KCo2S2 (I4/mmm) by DFT (r2SCAN) → formation energy -0.74 eV/atom
FeZrO4 (P-1) by r²SCAN+U → volume 11.2 Å³/atom
La3NiO4 (P4/mmm) by DFT (r2SCAN) → density 5.63 g/cm³, cohesive energy 6.26 eV/atom
NaCa6Mn7Te14 (P-3) by DFT (r2SCAN) → density 5.09 g/cm³, energy above competing phases 76 meV/atom, cohesive energy 3.54 eV/atom, states at Fermi level 0.24 per eV per atom
Th3IrO4H5 (P4/mbm) by r²SCAN+rVV10 → bulk modulus 151 GPa
HfTi3O5 (P1) by r²SCAN+U → largest atomic moment 1.13 μB, magnetisation 0.00 T
V2Rh5Ga2Al (R-3m) by DFT (r2SCAN) → bulk modulus 208 GPa
SrMg2O3 (Cmcm) by DFT (r2SCAN) → volume 12.7 Å³/atom
CoNi3Ge2 (P21/m) by DFT (r2SCAN) → bulk modulus 189 GPa
cobalt orthoarsenate (R-3m) by r²SCAN+U → largest atomic moment 2.63 μB, magnetisation 0.00 T, lead of parallel spins over the best other order -8 meV per magnetic atom
Fe3SeS2 (P-62m) by DFT (r2SCAN) → largest atomic moment 3.13 μB, magnetisation 0.00 T, lead of parallel spins over the best other order -257 meV per magnetic atom
Rb2SrBeH6 (P2_1) by DFT (r2SCAN) → net magnetic moment 0.00 μB/atom
BeCN2 (I-42d) by hybrid DFT (HSE06) → calculated band gap 5.77 eV
B20 iron monogermanide (P2_13) by DFT (PBEsol) → largest atomic moment 1.09 μB, magnetisation 0.49 T, size of the spin polarisation at Fermi level 82 %, lead of parallel spins over the best other order 24 meV per magnetic atom; vs experiment: ordered moment 1 μB (cubic B20, for Fe, quoted from earlier work), saturation moment per atom 0.5 μB (cubic B20)
Zr2SiSe6 (P2_1/c) by r²SCAN+rVV10 → density 4.87 g/cm³, energy above competing phases 6 meV/atom, cohesive energy 4.87 eV/atom
copper difluoride (I4_1/amd) by DFT (r2SCAN) → largest atomic moment 0.72 μB, magnetisation 0.00 T, lead of parallel spins over the best other order -59.9 meV per magnetic atom; vs experiment: CuF2 (P21/c): ordered moment 0.75 μB (for Cu, at 1.9 K, by neutron diffraction, on a powder)